Relaxed structures from a DFT study of B on Si's site in SiO2 (P3221)

They can include metastable forms and reference structures, such as a clean host or a free molecule. Learned potentials proposed many of the starting structures, and made any amorphous part.

A periodic cell (BO48Si23, charge +2, net moment 1 μB), relaxed in HSE06 with forces of up to 0.23 eV/Å left:
72
Lattice="-4.9196 -8.521 0 -9.8392 0 0 0 0 -10.8317" pbc="T T T"
Si -8.517 -6.314 -10.705
O -9.559 -2.154 -10.394
O -12.047 -6.067 -10.147
O -7.073 -2.93 -10.149
O -4.719 -1.738 -10.086
O -7.154 -5.93 -9.973
Si -8.592 -3.35 -9.96
O -9.633 -6.823 -9.705
O -4.691 -6.697 -9.74
O -2.243 -2.54 -9.734
Si -11.068 -6.592 -8.977
Si -3.651 -2.269 -8.996
Si -6.047 -6.507 -8.92
O -8.933 -3.926 -8.53
O -6.563 -7.93 -8.393
O -4.139 -3.664 -8.365
O -11.515 -7.966 -8.29
O -10.952 -5.437 -7.858
O -3.507 -1.168 -7.838
O -5.854 -5.496 -7.678
O -8.687 -0.406 -7.442
Si -9.947 -4.313 -7.305
B -12.156 -8.471 -7.191
Si -2.582 -0.005 -7.224
Si -5.026 -4.223 -7.145
O -13.457 -7.779 -6.784
O -10.77 -3.033 -6.778
O -8.429 -7.362 -6.616
O -6.035 -3.103 -6.592
O -6.584 -0.575 -6.166
O -9.066 -4.869 -6.081
O -1.653 -0.604 -6.048
O -4.013 -4.609 -5.919
Si -8.572 -6.264 -5.454
Si -10.964 -2.026 -5.531
Si -6.143 -1.945 -5.477
O -4.707 -1.716 -4.751
O -7.164 -5.995 -4.717
O -9.605 -1.838 -4.716
Si -3.674 -5.186 -4.489
O -2.227 -2.611 -4.476
O -9.64 -6.799 -4.364
O -11.995 -5.611 -4.3
O -7.122 -2.463 -4.303
O -4.641 -6.379 -4.052
Si -3.591 -2.222 -3.749
Si -8.546 -2.267 -3.597
Si -10.931 -6.526 -3.473
Si -6.181 -6.412 -3.533
O -4.062 -3.884 -3.3
O -11.56 -7.914 -2.985
O -6.559 -7.851 -2.941
O -8.979 -3.652 -2.848
O -3.425 -1.211 -2.506
O -6.181 -5.271 -2.363
O -8.496 -1.154 -2.436
O -10.531 -5.676 -2.143
Si -5.024 -4.27 -1.888
Si -7.567 -0.007 -1.808
Si -2.559 -0.006 -1.809
Si -9.941 -4.26 -1.733
O -5.611 -2.853 -1.476
O -11.095 -3.255 -1.258
O -13.415 -7.377 -1.186
O -8.35 -7.324 -1.116
O -4.065 -4.88 -0.771
O -1.642 -0.678 -0.673
O -6.649 -0.623 -0.626
O -8.985 -4.65 -0.318
Si -1.259 -2.118 -0.084
Si -6.012 -2.009 -0.143
Si -3.63 -6.266 -0.024

A periodic cell (BO48Si23, charge -1), relaxed in HSE06 with forces of up to 0.12 eV/Å left:
72
Lattice="-4.9196 -8.521 0 -9.8392 0 0 0 0 -10.8317" pbc="T T T"
Si -13.452 -6.276 -10.822
Si -8.605 -6.31 -10.798
Si -10.955 -1.969 -10.79
Si -6.079 -2.03 -10.818
O -7.157 -6.032 -10.157
O -4.61 -1.798 -10.195
O -12.035 -6.063 -10.109
O -9.536 -1.672 -10.104
O -9.606 -6.842 -9.661
O -4.692 -6.751 -9.731
O -7.096 -2.484 -9.669
O -2.149 -2.486 -9.661
Si -6.112 -6.514 -9.03
Si -3.61 -2.27 -9.022
Si -11.047 -6.612 -8.933
Si -8.494 -2.125 -8.927
O -6.614 -7.897 -8.379
O -4.113 -3.656 -8.38
O -11.551 -7.951 -8.269
O -9.044 -3.533 -8.329
O -10.875 -5.391 -7.877
O -6.024 -5.382 -7.891
O -3.548 -1.147 -7.867
O -8.346 -1.034 -7.797
Si -5.053 -4.281 -7.219
Si -9.973 -4.239 -7.225
B -7.487 -0.001 -7.222
Si -2.625 0.001 -7.221
O -13.264 -7.485 -6.649
O -8.468 -7.373 -6.576
O -10.943 -3.136 -6.557
O -5.954 -3.127 -6.569
O -6.638 -0.572 -6.168
O -4.129 -4.989 -6.113
O -9.036 -4.865 -6.061
O -1.695 -0.623 -6.062
Si -13.415 -6.396 -5.517
Si -6.128 -1.911 -5.508
Si -8.531 -6.25 -5.42
Si -1.192 -2.007 -5.414
O -12.017 -6.038 -4.774
O -7.069 -6.036 -4.78
O -4.687 -1.682 -4.781
O -9.609 -1.774 -4.714
O -4.617 -6.851 -4.34
O -7.114 -2.464 -4.332
O -2.236 -2.489 -4.287
O -9.531 -6.722 -4.247
Si -6.035 -6.551 -3.653
Si -10.999 -6.49 -3.625
Si -8.53 -2.247 -3.621
Si -3.683 -2.211 -3.645
O -6.589 -7.898 -2.961
O -4.178 -3.589 -2.979
O -11.473 -7.868 -2.939
O -8.998 -3.628 -2.925
O -5.936 -5.432 -2.49
O -10.934 -5.338 -2.488
O -8.431 -1.124 -2.465
O -3.556 -1.114 -2.467
Si -7.527 -8.52 -1.805
Si -5.051 -4.273 -1.815
Si -9.972 -4.247 -1.795
Si -7.491 0.001 -1.806
O -13.352 -7.396 -1.149
O -8.476 -7.403 -1.147
O -6.011 -3.179 -1.125
O -10.857 -3.084 -1.123
O -4.082 -4.893 -0.682
O -6.556 -0.652 -0.669
O -9.106 -4.933 -0.628
O -1.674 -0.622 -0.647

A periodic cell (BO48Si23, net moment 1 μB), relaxed in HSE06 with forces of up to 0.25 eV/Å left:
72
Lattice="-4.9196 -8.521 0 -9.8392 0 0 0 0 -10.8317" pbc="T T T"
Si -8.622 -6.324 -10.813
Si -3.65 -6.276 -10.817
Si -10.969 -1.983 -10.828
Si -6.053 -2.002 -10.826
O -4.583 -1.787 -10.206
O -9.506 -1.737 -10.21
O -7.183 -6.058 -10.141
O -12.058 -5.988 -10.149
O -9.641 -6.868 -9.681
O -4.687 -6.789 -9.693
O -2.121 -2.481 -9.657
O -7.051 -2.432 -9.637
Si -11.06 -6.513 -8.996
Si -6.127 -6.53 -9.02
Si -3.588 -2.268 -9.031
Si -8.5 -2.12 -9.006
O -4.102 -3.657 -8.4
O -6.599 -7.904 -8.329
O -11.696 -7.829 -8.317
O -9 -3.47 -8.285
O -6.024 -5.376 -7.9
O -10.848 -5.339 -7.916
O -3.543 -1.161 -7.856
O -8.472 -0.91 -7.939
B -12.8 -8.248 -7.617
Si -5.041 -4.283 -7.249
Si -9.945 -4.211 -7.214
Si -2.617 -0.026 -7.187
O -13.424 -7.449 -6.696
O -8.489 -7.415 -6.553
O -5.939 -3.127 -6.571
O -10.927 -3.138 -6.528
O -9.016 -4.882 -6.079
O -4.121 -4.949 -6.111
O -1.698 -0.649 -6.014
O -6.523 -0.599 -5.893
Si -13.453 -6.361 -5.516
Si -8.529 -6.266 -5.42
Si -5.99 -2.073 -5.365
Si -10.975 -2.015 -5.377
O -12.007 -6.119 -4.85
O -7.065 -6.041 -4.794
O -9.51 -1.777 -4.754
O -4.531 -1.841 -4.751
O -4.62 -6.834 -4.336
O -7.061 -2.508 -4.251
O -9.529 -6.726 -4.245
O -2.088 -2.53 -4.18
Si -11.007 -6.506 -3.648
Si -6.048 -6.547 -3.649
Si -8.516 -2.264 -3.585
Si -3.548 -2.298 -3.558
O -6.589 -7.902 -2.966
O -11.486 -7.868 -2.939
O -4.101 -3.66 -2.918
O -9.006 -3.641 -2.914
O -5.964 -5.417 -2.497
O -10.973 -5.331 -2.539
O -8.421 -1.127 -2.452
O -3.513 -1.16 -2.423
Si -12.414 -8.509 -1.793
Si -7.512 -8.52 -1.797
Si -10.013 -4.261 -1.811
Si -5.076 -4.275 -1.795
O -8.483 -7.406 -1.165
O -10.916 -3.095 -1.165
O -13.369 -7.391 -1.142
O -6.022 -3.141 -1.145
O -6.551 -0.621 -0.651
O -9.164 -4.952 -0.625
O -4.174 -4.9 -0.621
O -1.655 -0.599 -0.631

A periodic cell (BO48Si23, net moment 1 μB), relaxed in HSE06 with forces of up to 0.35 eV/Å left:
72
Lattice="-4.9196 -8.521 0 -9.8392 0 0 0 0 -10.8317" pbc="T T T"
Si -8.579 -6.303 -10.812
Si -1.138 -1.945 -10.782
O -7.135 -6.035 -10.16
O -4.595 -1.809 -10.205
O -12.026 -6.043 -10.126
O -9.55 -1.64 -10.055
O -9.589 -6.85 -9.682
O -4.667 -6.772 -9.734
O -7.066 -2.45 -9.644
O -2.139 -2.478 -9.64
Si -11.018 -6.57 -8.974
Si -6.095 -6.538 -9.041
Si -3.61 -2.271 -9.015
Si -8.49 -2.19 -8.98
O -6.612 -7.917 -8.39
O -4.105 -3.661 -8.38
O -11.535 -7.913 -8.282
O -8.986 -3.527 -8.264
O -10.841 -5.376 -7.897
O -5.99 -5.423 -7.886
O -3.574 -1.14 -7.865
O -8.387 -0.992 -7.794
Si -7.555 -8.518 -7.227
B -12.355 -8.386 -7.24
Si -5.026 -4.318 -7.227
Si -9.962 -4.244 -7.186
O -13.202 -7.434 -6.628
O -8.481 -7.375 -6.571
O -5.963 -3.193 -6.567
O -10.94 -3.134 -6.558
O -6.752 -0.735 -6.313
O -4.095 -4.97 -6.097
O -1.694 -0.621 -6.08
O -9.032 -4.871 -6.03
Si -13.385 -6.354 -5.47
Si -6.149 -2.004 -5.508
Si -8.514 -6.26 -5.402
Si -1.224 -2.006 -5.413
O -7.042 -6.051 -4.791
O -11.978 -6.023 -4.752
O -4.746 -1.64 -4.79
O -9.649 -1.777 -4.695
O -7.161 -2.479 -4.351
O -4.59 -6.851 -4.328
O -2.299 -2.489 -4.321
O -9.506 -6.724 -4.218
Si -6.022 -6.57 -3.651
Si -3.728 -2.191 -3.653
Si -10.969 -6.482 -3.589
Si -8.566 -2.252 -3.609
O -6.573 -7.93 -2.982
O -4.248 -3.566 -3.003
O -11.46 -7.874 -2.945
O -9.003 -3.637 -2.913
O -5.941 -5.46 -2.479
O -8.426 -1.124 -2.467
O -3.573 -1.107 -2.469
O -10.926 -5.342 -2.442
Si -7.529 -8.513 -1.822
Si -5.071 -4.282 -1.819
Si -9.961 -4.243 -1.767
Si -7.483 0.001 -1.813
O -13.34 -7.396 -1.155
O -8.462 -7.369 -1.183
O -6.039 -3.203 -1.107
O -10.825 -3.06 -1.099
O -4.078 -4.887 -0.697
O -6.551 -0.656 -0.672
O -9.09 -4.905 -0.589
O -1.692 -0.603 -0.637
Si -13.447 -6.269 -0.006
Si -6.056 -2.028 -0.003

A periodic cell (BO48Si23, charge +1, net moment 2 μB), relaxed in HSE06 with forces of up to 0.11 eV/Å left:
72
Lattice="-4.9196 -8.521 0 -9.8392 0 0 0 0 -10.8317" pbc="T T T"
Si -1.155 -1.95 -10.819
O -7.168 -6.042 -10.197
O -4.585 -1.806 -10.224
O -9.521 -1.695 -10.184
O -12.077 -6.055 -10.106
O -9.616 -6.876 -9.733
O -4.695 -6.758 -9.7
O -7.044 -2.513 -9.704
O -2.116 -2.464 -9.631
Si -6.147 -6.52 -9.055
Si -8.462 -2.151 -9.081
Si -10.999 -6.5 -9.017
Si -3.598 -2.264 -9.033
O -6.625 -7.89 -8.364
O -4.097 -3.659 -8.398
O -11.527 -7.83 -8.191
O -8.993 -3.33 -8.148
O -8.225 -0.832 -8.06
O -6.077 -5.356 -7.937
O -10.773 -5.322 -7.949
O -3.593 -1.134 -7.879
Si -5.043 -4.322 -7.282
Si -9.952 -4.186 -7.154
B -7.358 -0.001 -7.215
Si -2.655 0 -7.223
O -8.51 -7.383 -6.57
O -11 -3.169 -6.497
O -5.884 -3.178 -6.521
O -13.187 -7.689 -6.389
O -4.083 -5.161 -6.269
O -6.623 -0.659 -6.217
O -1.71 -0.633 -6.08
O -9.018 -4.863 -6.038
Si -13.395 -6.356 -5.359
Si -8.516 -6.261 -5.41
Si -6.091 -2.013 -5.434
Si -1.228 -1.999 -5.385
O -7.036 -6.064 -4.808
O -11.958 -6.035 -4.759
O -9.614 -1.76 -4.742
O -4.698 -1.66 -4.721
O -7.158 -2.473 -4.338
O -4.599 -6.819 -4.246
O -9.502 -6.723 -4.218
O -2.247 -2.475 -4.242
Si -6.076 -6.575 -3.618
Si -10.953 -6.503 -3.568
Si -8.577 -2.248 -3.609
Si -3.691 -2.233 -3.589
O -6.615 -7.957 -2.995
O -11.489 -7.886 -2.952
O -4.21 -3.654 -3.033
O -9.045 -3.628 -2.929
O -6.004 -5.463 -2.455
O -8.447 -1.122 -2.467
O -10.943 -5.363 -2.436
O -3.585 -1.169 -2.387
Si -5.083 -4.296 -1.837
Si -10.005 -4.228 -1.78
Si -7.509 -0.001 -1.803
Si -2.634 -0.006 -1.808
O -8.495 -7.356 -1.231
O -6.014 -3.148 -1.196
O -13.37 -7.399 -1.145
O -10.917 -3.062 -1.149
O -4.126 -4.893 -0.683
O -9.137 -4.882 -0.587
O -6.576 -0.636 -0.648
O -1.701 -0.576 -0.617
Si -8.605 -6.295 -0.028
Si -3.659 -6.274 -0.002
Si -6.034 -2.025 -0.048

A periodic cell (BO48Si23, charge +3), relaxed in HSE06 with forces of up to 0.16 eV/Å left:
72
Lattice="-4.9196 -8.521 0 -9.8392 0 0 0 0 -10.8317" pbc="T T T"
Si -8.462 -6.261 -10.745
O -9.552 -2.117 -10.37
O -12.053 -6.065 -10.15
O -7.065 -2.892 -10.124
O -4.712 -1.728 -10.088
O -7.098 -5.884 -10.006
Si -8.579 -3.32 -9.96
O -9.582 -6.747 -9.723
O -4.659 -6.745 -9.673
O -2.226 -2.502 -9.696
Si -11.003 -6.477 -9.029
Si -3.654 -2.256 -8.99
Si -6.05 -6.492 -8.913
O -8.933 -3.902 -8.524
O -6.623 -7.895 -8.384
O -4.13 -3.655 -8.354
O -11.416 -7.903 -8.29
O -10.947 -5.403 -7.848
O -3.565 -1.145 -7.826
O -5.835 -5.496 -7.665
O -9.188 -0.799 -7.742
Si -9.928 -4.276 -7.29
B -11.793 -8.51 -7.225
Si -7.556 -8.506 -7.213
O -13.544 -8.396 -7.242
Si -5 -4.229 -7.134
O -10.76 -3.001 -6.762
O -8.494 -7.354 -6.599
O -6.023 -3.104 -6.579
O -6.564 -0.618 -6.15
O -9.058 -4.845 -6.069
O -1.695 -0.593 -6.047
O -4.001 -4.6 -5.902
Si -10.984 -2.004 -5.51
Si -8.579 -6.244 -5.434
Si -6.102 -2.025 -5.404
O -7.151 -5.999 -4.731
O -9.595 -1.767 -4.745
O -4.688 -1.738 -4.704
Si -3.662 -5.185 -4.466
O -2.205 -2.61 -4.434
O -9.637 -6.777 -4.338
O -11.985 -5.602 -4.285
O -7.146 -2.447 -4.283
O -4.632 -6.388 -4.063
Si -3.565 -2.234 -3.688
Si -8.584 -2.237 -3.592
Si -6.171 -6.421 -3.543
Si -10.928 -6.512 -3.441
O -4.043 -3.891 -3.257
O -11.571 -7.902 -2.977
O -6.548 -7.863 -2.956
O -9.041 -3.629 -2.884
O -3.416 -1.206 -2.467
O -6.182 -5.275 -2.377
O -8.51 -1.142 -2.422
O -10.542 -5.664 -2.106
Si -5.043 -4.275 -1.864
Si -12.495 -8.516 -1.798
Si -7.459 -8.512 -1.802
Si -9.96 -4.237 -1.732
O -5.628 -2.852 -1.478
O -13.428 -7.37 -1.169
O -11.1 -3.237 -1.22
O -8.325 -7.291 -1.133
O -4.12 -4.882 -0.713
O -6.649 -0.607 -0.619
O -1.63 -0.645 -0.65
O -8.952 -4.606 -0.34
Si -1.254 -2.086 -0.06
Si -6.006 -1.995 -0.148
Si -3.656 -6.272 -0.003

A periodic cell (BO48Si23, charge +3, net moment 2 μB), relaxed in HSE06 with forces of up to 0.26 eV/Å left:
72
Lattice="-4.9196 -8.521 0 -9.8392 0 0 0 0 -10.8317" pbc="T T T"
Si -3.689 -6.31 -10.828
Si -8.459 -6.228 -10.783
O -9.538 -2.092 -10.391
O -12.103 -6.099 -10.105
O -7.06 -2.898 -10.118
O -4.705 -1.753 -10.107
O -7.113 -5.855 -10.016
Si -8.584 -3.299 -9.963
O -9.595 -6.718 -9.78
O -4.72 -6.786 -9.701
O -2.205 -2.45 -9.661
Si -10.99 -6.466 -9.047
Si -3.656 -2.26 -8.992
Si -6.085 -6.495 -8.919
O -8.956 -3.894 -8.541
O -6.727 -7.865 -8.385
O -4.102 -3.672 -8.359
O -11.301 -7.94 -8.308
O -10.927 -5.425 -7.842
O -3.653 -1.137 -7.823
O -9.202 -0.679 -7.781
O -5.84 -5.497 -7.675
Si -9.932 -4.272 -7.288
Si -7.613 -8.511 -7.207
B -6.345 -0.009 -7.204
O -13.82 -8.246 -7.132
Si -4.987 -4.242 -7.147
O -10.797 -3.03 -6.751
O -8.582 -7.39 -6.565
O -5.995 -3.095 -6.598
O -9.041 -4.844 -6.081
O -6.449 -0.596 -6.103
O -1.75 -0.616 -6.061
O -4.005 -4.601 -5.895
Si -10.991 -2.004 -5.518
Si -8.585 -6.241 -5.423
Si -6.076 -2.068 -5.381
O -7.132 -6.029 -4.763
O -9.604 -1.747 -4.763
O -4.678 -1.785 -4.661
Si -3.657 -5.203 -4.471
O -2.186 -2.612 -4.409
O -9.618 -6.738 -4.291
O -11.975 -5.604 -4.293
O -7.168 -2.474 -4.312
O -4.62 -6.411 -4.071
Si -3.542 -2.263 -3.652
Si -6.162 -6.448 -3.563
Si -8.602 -2.234 -3.614
Si -10.929 -6.494 -3.419
O -4.028 -3.923 -3.244
O -11.556 -7.894 -2.968
O -6.546 -7.89 -2.978
O -9.085 -3.619 -2.907
O -6.182 -5.304 -2.393
O -3.411 -1.223 -2.438
O -8.493 -1.148 -2.443
O -10.578 -5.636 -2.08
Si -5.045 -4.309 -1.865
Si -7.456 -8.507 -1.805
Si -7.564 -0.006 -1.804
Si -9.987 -4.203 -1.729
O -5.634 -2.883 -1.485
O -13.428 -7.396 -1.167
O -8.314 -7.261 -1.169
O -11.123 -3.203 -1.206
O -4.131 -4.913 -0.707
O -6.635 -0.625 -0.633
O -1.631 -0.611 -0.634
O -8.953 -4.575 -0.36
Si -6.005 -2.017 -0.159
Si -1.247 -2.05 -0.046

A periodic cell (BO48Si23, net moment 1 μB), relaxed in HSE06 with forces of up to 0.44 eV/Å left:
72
Lattice="-4.9196 -8.521 0 -9.8392 0 0 0 0 -10.8317" pbc="T T T"
Si -8.599 -6.3 -10.831
Si -3.646 -6.308 -10.816
Si -6.074 -2.054 -10.825
Si -10.959 -1.958 -10.81
O -7.179 -6.009 -10.151
O -4.607 -1.82 -10.206
O -9.528 -1.684 -10.135
O -12.085 -6.154 -10.024
O -9.605 -6.869 -9.691
O -4.729 -6.773 -9.732
O -7.087 -2.477 -9.654
O -2.133 -2.486 -9.669
Si -6.143 -6.511 -9.027
Si -3.598 -2.279 -9.038
Si -8.502 -2.125 -8.955
Si -10.988 -6.573 -8.933
O -6.643 -7.887 -8.369
O -4.077 -3.675 -8.393
O -9.045 -3.504 -8.3
O -11.499 -7.997 -8.21
O -6.027 -5.373 -7.895
O -3.578 -1.144 -7.887
O -8.375 -0.983 -7.853
O -10.823 -5.42 -7.84
B -12.49 -8.513 -7.209
Si -5.035 -4.286 -7.247
Si -9.947 -4.226 -7.187
Si -2.652 -0.005 -7.222
O -13.272 -7.479 -6.64
O -8.498 -7.384 -6.563
O -5.921 -3.091 -6.62
O -10.964 -3.165 -6.537
O -6.616 -0.528 -6.209
O -4.135 -4.987 -6.115
O -1.724 -0.644 -6.075
O -8.998 -4.856 -6.047
Si -13.417 -6.374 -5.492
Si -6.091 -1.932 -5.523
Si -8.517 -6.254 -5.408
Si -1.229 -2.02 -5.41
O -7.049 -6.05 -4.783
O -12 -6.048 -4.791
O -4.695 -1.663 -4.766
O -9.647 -1.77 -4.717
O -7.159 -2.404 -4.416
O -4.602 -6.855 -4.327
O -2.266 -2.515 -4.286
O -9.522 -6.715 -4.238
Si -6.032 -6.578 -3.645
Si -10.99 -6.483 -3.62
Si -8.558 -2.236 -3.636
Si -3.695 -2.223 -3.622
O -6.591 -7.938 -2.985
O -4.221 -3.602 -2.989
O -11.469 -7.859 -2.936
O -8.979 -3.626 -2.933
O -5.934 -5.478 -2.464
O -10.94 -5.321 -2.498
O -8.426 -1.117 -2.489
O -3.564 -1.135 -2.444
Si -5.056 -4.304 -1.804
Si -9.976 -4.23 -1.811
Si -7.483 -0.01 -1.811
Si -2.61 -0.004 -1.813
O -8.47 -7.381 -1.182
O -10.862 -3.058 -1.158
O -13.346 -7.422 -1.132
O -6.024 -3.221 -1.11
O -4.058 -4.914 -0.682
O -6.552 -0.677 -0.679
O -9.141 -4.922 -0.618
O -1.683 -0.599 -0.636

A periodic cell (BO48Si23, charge +3), relaxed in DD-RSH-CAM with forces of up to 0.16 eV/Å left:
72
Lattice="-4.9196 -8.521 0 -9.8392 0 0 0 0 -10.8317" pbc="T T T"
Si -8.49 -6.268 -10.751
O -9.589 -2.191 -10.424
O -7.107 -2.93 -10.23
O -12.157 -6.126 -10.055
Si -8.599 -3.345 -9.999
O -4.785 -1.788 -10.018
O -7.195 -5.883 -9.943
O -9.663 -6.719 -9.803
O -4.783 -6.702 -9.76
O -2.271 -2.471 -9.747
Si -11.014 -6.431 -9.037
Si -3.651 -2.232 -8.99
Si -6.087 -6.436 -8.908
O -8.918 -3.875 -8.556
O -6.633 -7.793 -8.303
O -4.051 -3.588 -8.262
O -11.302 -7.837 -8.212
O -9.069 -0.748 -7.978
O -10.903 -5.339 -7.91
O -3.552 -1.068 -7.902
O -5.801 -5.405 -7.726
Si -9.874 -4.266 -7.317
Si -7.534 -8.504 -7.206
O -13.818 -8.393 -7.232
B -11.282 -8.468 -7.145
Si -4.966 -4.198 -7.122
O -10.686 -3.044 -6.709
O -5.969 -3.079 -6.559
O -8.498 -7.439 -6.511
O -8.997 -4.917 -6.168
O -1.699 -0.669 -6.102
O -6.443 -0.607 -6.098
O -4.037 -4.609 -5.871
Si -11.001 -2.038 -5.513
Si -8.601 -6.268 -5.43
Si -6.112 -2.059 -5.369
O -7.23 -6.027 -4.658
O -9.71 -1.788 -4.637
O -4.765 -1.793 -4.59
O -2.288 -2.618 -4.51
O -9.738 -6.724 -4.412
Si -3.703 -5.174 -4.446
O -7.253 -2.444 -4.373
O -12.053 -5.603 -4.225
O -4.697 -6.335 -4.05
Si -3.571 -2.251 -3.674
Si -8.618 -2.215 -3.581
Si -6.206 -6.389 -3.51
Si -10.955 -6.475 -3.441
O -4.039 -3.898 -3.254
O -11.549 -7.844 -2.922
O -6.548 -7.808 -2.9
O -9.024 -3.567 -2.81
O -3.358 -1.2 -2.504
O -8.441 -1.108 -2.47
O -6.183 -5.232 -2.378
O -10.481 -5.635 -2.156
Si -5.004 -4.301 -1.873
Si -7.44 -8.519 -1.796
Si -7.527 -0.008 -1.79
Si -9.948 -4.227 -1.721
O -5.515 -2.886 -1.437
O -11.12 -3.286 -1.215
O -13.382 -7.456 -1.094
O -8.291 -7.325 -1.086
O -4.076 -4.977 -0.797
O -6.597 -0.676 -0.674
O -1.62 -0.701 -0.695
O -8.966 -4.629 -0.351
Si -6.001 -2.046 -0.157
Si -1.273 -2.122 -0.09
Si -3.693 -6.324 -0.004

A periodic cell (BO48Si23, charge +2, net moment 1 μB), relaxed in DD-RSH-CAM:
72
Lattice="-4.9196 -8.521 0 -9.8392 0 0 0 0 -10.8317" pbc="T T T"
Si -8.533 -6.326 -10.698
O -9.617 -2.219 -10.41
O -7.131 -2.937 -10.231
O -12.119 -6.095 -10.094
Si -8.619 -3.374 -9.994
O -4.798 -1.778 -10.016
O -7.223 -5.938 -9.911
O -9.696 -6.793 -9.762
O -4.772 -6.649 -9.814
O -2.316 -2.532 -9.81
Si -11.082 -6.566 -8.981
Si -3.661 -2.245 -8.997
Si -6.059 -6.463 -8.919
O -8.93 -3.908 -8.554
O -6.526 -7.858 -8.336
O -4.095 -3.594 -8.277
O -11.468 -7.909 -8.24
O -10.924 -5.397 -7.911
O -3.444 -1.107 -7.914
O -5.789 -5.442 -7.725
O -8.616 -0.374 -7.462
Si -9.907 -4.324 -7.333
B -12.105 -8.472 -7.188
Si -2.53 -0.005 -7.224
Si -4.985 -4.21 -7.117
O -13.391 -7.824 -6.754
O -10.707 -3.086 -6.731
O -8.365 -7.422 -6.54
O -6.006 -3.142 -6.537
O -9.02 -4.938 -6.169
O -6.542 -0.633 -6.217
O -1.614 -0.674 -6.107
O -4.009 -4.625 -5.896
Si -8.582 -6.288 -5.453
Si -10.977 -2.07 -5.533
Si -6.159 -1.969 -5.472
O -4.77 -1.743 -4.694
O -7.237 -6.002 -4.64
O -9.688 -1.885 -4.64
Si -3.701 -5.162 -4.457
O -2.298 -2.602 -4.539
O -9.72 -6.757 -4.435
O -7.196 -2.436 -4.356
O -12.052 -5.602 -4.22
O -4.699 -6.315 -4.037
Si -3.61 -2.21 -3.755
Si -8.566 -2.244 -3.587
Si -10.943 -6.496 -3.473
Si -6.209 -6.369 -3.501
O -4.067 -3.864 -3.297
O -11.54 -7.858 -2.937
O -6.561 -7.789 -2.888
O -8.949 -3.587 -2.774
O -3.389 -1.181 -2.557
O -8.455 -1.103 -2.491
O -6.181 -5.221 -2.361
O -10.451 -5.653 -2.193
Si -4.998 -4.274 -1.893
Si -7.534 -0.007 -1.809
Si -2.546 -0.006 -1.81
Si -9.916 -4.257 -1.728
O -5.53 -2.877 -1.426
O -11.097 -3.307 -1.259
O -13.372 -7.428 -1.13
O -8.313 -7.354 -1.065
O -4.033 -4.946 -0.846
O -6.626 -0.678 -0.678
O -1.644 -0.742 -0.727
O -8.989 -4.67 -0.322
Si -1.289 -2.162 -0.117
Si -6.023 -2.039 -0.144
Si -3.649 -6.289 -0.033

A periodic cell (BO48Si23, net moment 1 μB), relaxed in DD-RSH-CAM with forces of up to 0.19 eV/Å left:
72
Lattice="-4.9196 -8.521 0 -9.8392 0 0 0 0 -10.8317" pbc="T T T"
Si -6.095 -2.056 -10.802
Si -10.983 -2.008 -10.79
O -7.086 -5.963 -10.197
O -4.656 -1.823 -10.167
O -12.068 -6.033 -10.122
O -9.577 -1.738 -10.092
O -4.68 -6.756 -9.762
O -9.53 -6.661 -9.776
O -2.189 -2.416 -9.66
O -7.127 -2.391 -9.637
Si -6.08 -6.464 -9.067
Si -10.931 -6.419 -9.091
Si -3.628 -2.209 -9.017
Si -8.536 -2.136 -8.944
O -11.376 -7.875 -8.479
O -6.639 -7.783 -8.376
O -4.071 -3.553 -8.295
O -9.01 -3.495 -8.258
O -5.937 -5.326 -7.969
O -10.806 -5.336 -7.943
O -3.569 -1.03 -7.946
O -8.465 -0.992 -7.845
Si -7.532 -8.483 -7.256
Si -4.975 -4.306 -7.22
Si -9.93 -4.234 -7.193
B -7.853 -0.298 -6.856
O -13.334 -7.645 -6.475
O -8.446 -7.414 -6.513
O -10.903 -3.193 -6.489
O -5.871 -3.252 -6.441
O -4.035 -5.114 -6.225
O -1.67 -0.682 -6.194
O -9.013 -4.928 -6.092
O -6.826 -0.818 -6.137
Si -13.413 -6.428 -5.454
Si -8.524 -6.275 -5.4
Si -6.184 -2.078 -5.414
Si -1.232 -2.011 -5.436
O -12.006 -6.123 -4.772
O -7.085 -6.063 -4.758
O -9.676 -1.733 -4.718
O -4.825 -1.678 -4.677
O -2.345 -2.431 -4.376
O -4.627 -6.754 -4.301
O -7.232 -2.587 -4.325
O -9.541 -6.694 -4.246
Si -10.988 -6.504 -3.609
Si -6.047 -6.51 -3.633
Si -8.617 -2.228 -3.633
Si -3.725 -2.166 -3.625
O -11.452 -7.857 -2.915
O -6.529 -7.862 -2.942
O -9.168 -3.543 -2.947
O -4.205 -3.504 -2.91
O -10.942 -5.356 -2.494
O -5.955 -5.371 -2.522
O -8.409 -1.09 -2.538
O -3.507 -1.053 -2.509
Si -10.012 -4.256 -1.81
Si -5.061 -4.268 -1.802
Si -7.463 -0.029 -1.826
Si -2.535 0 -1.826
O -13.286 -7.459 -1.104
O -8.347 -7.402 -1.136
O -6.01 -3.257 -1.02
O -10.892 -3.192 -1.023
O -4.083 -4.97 -0.754
O -9.005 -4.924 -0.775
O -6.549 -0.741 -0.739
O -1.626 -0.694 -0.716
Si -8.481 -6.238 -0.066
Si -13.46 -6.304 -0.026
